Q: What does r²SCAN give for Hg2S3TeZn2 [P3m1, no. 156]?
A: The average volume per atom is 24.8 Å³/atom.

Task: estimate the GGA-PBE result for Hg4Se5Zn [I-4m2, no. 119].
Answer: average volume per atom 29.3 Å³/atom

Q: What does r²SCAN give for O6PbSn2Sr [P4/mmm, no. 123]?
A: The average volume per atom is 13.5 Å³/atom.

Q: What does MACE-MPA-0 (machine-learned potential) give for BaMg2P2 [P-3m1, no. 164]?
A: The average volume per atom is 25.0 Å³/atom.

Q: What does GGA-PBEsol give for Cd4SeTe3 [R3m] (at 2 GPa)?
A: The average volume per atom is 31.5 Å³/atom.

Task: estimate the MACE-MPA-0 (machine-learned potential) result for LiAg7O4 [C2/m].
Answer: average volume per atom 18.0 Å³/atom

Task: estimate the GGA-PBE result for Co3Li4O8Ru [R-3m, no. 166].
Answer: average volume per atom 8.6 Å³/atom

Task: estimate the GGA-PBEsol result for FeB-type zirconium monosilicide.
Answer: average volume per atom 17.3 Å³/atom
Experiment gives it a volume of 17.41 Å³/atom (diffraction).

Task: estimate the Tersoff (force field) result for Ge9Si [R3m, no. 160] (-1% uniaxial strain along [11-20]).
Answer: average volume per atom 22.2 Å³/atom

Q: What does rev-vdW-DF2 give for orthorhombic palladium diselenide?
A: The average volume per atom is 20.5 Å³/atom.
As measured, PdSe2 (Pbca) has a volume of 21.20 Å³/atom (diffraction).

Q: What does r²SCAN give for HfO6SnSr2 [I4/m, no. 87] (+1% uniaxial strain along [110])?
A: The average volume per atom is 13.5 Å³/atom.

Task: estimate the GGA-PBEsol result for spinel iron(II) chromite (+1% uniaxial strain along [110]).
Answer: average volume per atom 10.1 Å³/atom
Experimentally, unstrained FeCr2O4 (Fd-3m) has a volume of 10.50 Å³/atom (diffraction).

Q: What does SevenNet-l3i5 (machine-learned potential) give for HfN3Zr2 [C2/c, no. 15]?
A: The average volume per atom is 12.1 Å³/atom.

Task: estimate the revPBE result for Mg2Pt [Fm-3m, no. 225].
Answer: average volume per atom 21.1 Å³/atom

Q: What does GGA-PBE give for SeTeZn2 [P3m1, no. 156]?
A: The average volume per atom is 26.6 Å³/atom.

Q: What does GGA-PBEsol give for NiO6Pr2Ti [Fm-3m, no. 225]?
A: The average volume per atom is 11.3 Å³/atom.

Task: estimate the GGA-PBE result for Bi2CaO6Sn [R-3, no. 148] (+0.75% biaxial strain in the (0001) plane).
Answer: average volume per atom 15.8 Å³/atom

Task: estimate the r²SCAN+SOC result for TaZn2 [Fd-3m, no. 227] (+0.5% uniaxial strain along [111]).
Answer: average volume per atom 14.6 Å³/atom

Task: estimate the GGA-PBEsol result for VTaO4 [I41md] (-2% biaxial strain in the (001) plane).
Answer: average volume per atom 10.6 Å³/atom

Task: estimate the GGA-PBE result for zinc-blende cadmium(II) selenide [F-43m, no. 216].
Answer: average volume per atom 29.8 Å³/atom
As measured, CdSe (P63mc) has a volume of 28.05 Å³/atom (diffraction).

Task: estimate the SevenNet-l3i5 (machine-learned potential) result for HfSi4Ti2W [Pm, no. 6] (+1% biaxial strain in the (010) plane).
Answer: average volume per atom 15.4 Å³/atom

Task: estimate the SevenNet-0 (machine-learned potential) result for Ni3Pt [C2/m, no. 12] (+2% uniaxial strain along [010]).
Answer: average volume per atom 12.3 Å³/atom

Q: What does RPBE give for CdMg2Se4Zn [P4mm, no. 99]?
A: The average volume per atom is 22.3 Å³/atom.

Task: estimate the MACE-MPA-0 (machine-learned potential) result for In4NPAs2 [R3m] (-1.5% uniaxial strain along [0001]).
Answer: average volume per atom 25.0 Å³/atom